Simulation summary

PET-OMat-S (machine-learned potential) gives FeRhPt₄ (space group Amm2) a cell volume per atom of 14.8 Å3/atom.

DFT-PBEsol gives BaCdTiSe₄ (space group P2₁/m) (+1% biaxial strain in the (100) plane) a cell volume per atom of 27.9 Å3/atom.

r2SCAN+D4 gives 1T-silicon ditelluride (+1.2% uniaxial strain along [1-100]) a cell volume per atom of 28.2 Å3/atom.

DFT (r2SCAN) gives ZrIrNiSn (space group R3m) a cell volume per atom of 16.6 Å3/atom.

DFT-PBEsol predicts that In₄P₂BiSb (space group Pmm2) has a cell volume per atom of 30.4 Å3/atom.

MACE-MPA-0 (machine-learned potential) predicts that In3GaTe2S2 (space group F222) (at 4.5 GPa) has a cell volume per atom of 25.3 Å3/atom.

DFT (LDA) gives chalcopyrite copper aluminium diselenide a cell volume per atom of 21.2 Å3/atom. In experiments on it, the volume is 21.54 Å³/atom (diffraction).

hybrid DFT (HSE06) gives In₃VO₇ (space group R3m) (-1% biaxial strain in the (0001) plane) a cell volume per atom of 14.7 Å3/atom.

DFT (r2SCAN) predicts that Zr₃Ni₄ (space group I4/mmm) has a cell volume per atom of 15.5 Å3/atom.

rVV10 predicts that C₁₆H₁₆N₂S₄ (space group P1̄) has a cell volume per atom of 10.6 Å3/atom.

DFT-PBEsol predicts that dimagnesium silicate (space group I4̄2d) has a cell volume per atom of 11.0 Å3/atom. Experiment gives Mg2SiO4 (Pnma) a volume of 10.37 Å³/atom (295 K, diffraction).

SevenNet-0 (machine-learned potential) gives Mo₃Co₃Cu (space group R3m) (at 4 GPa) a cell volume per atom of 13.1 Å3/atom.

MACE-MPA-0 (machine-learned potential) predicts that BaSrCo₄O₈ (space group P3̄) has a cell volume per atom of 14.8 Å3/atom.

r2SCAN+rVV10 predicts that rhenium(VI) chloride (space group P3̄1m) (+2% biaxial strain in the (0001) plane) has a cell volume per atom of 24.4 Å3/atom.

DFT-PBEsol gives K₂MnCl₄Br₂ (space group I4/mmm) a cell volume per atom of 26.1 Å3/atom.

r2SCAN+rVV10 predicts that NbReS3Se (space group P3m1) has a cell volume per atom of 19.2 Å3/atom.

HISS gives Gd₉ZnGa₂ (space group Cmmm) a cell volume per atom of 29.5 Å3/atom.

PET-OMAD-S (machine-learned potential) gives TaMo₃ (space group Immm) (-2% uniaxial strain along [001]) a cell volume per atom of 15.7 Å3/atom.

rev-vdW-DF2 predicts that GeSn₂Zn₃O₆ (space group P4mm) (at 3 GPa) has a cell volume per atom of 14.0 Å3/atom.

SevenNet-0 (machine-learned potential) gives La₂Zr₂S₇ (space group Fd3̄m) a cell volume per atom of 25.0 Å3/atom.

DFT-PBEsol predicts that SrCu₂SiS₄ (space group I4̄2m) has a cell volume per atom of 19.2 Å3/atom.

SCAN+rVV10 gives In₃B₃N₄As₂ (space group Amm2) a cell volume per atom of 16.6 Å3/atom.

MS0 predicts that Pd₅Au (space group P4/mmm) has a cell volume per atom of 14.9 Å3/atom.

rev-vdW-DF2 gives Bi₆S₂Te₇ (space group C2/m) a cell volume per atom of 33.0 Å3/atom.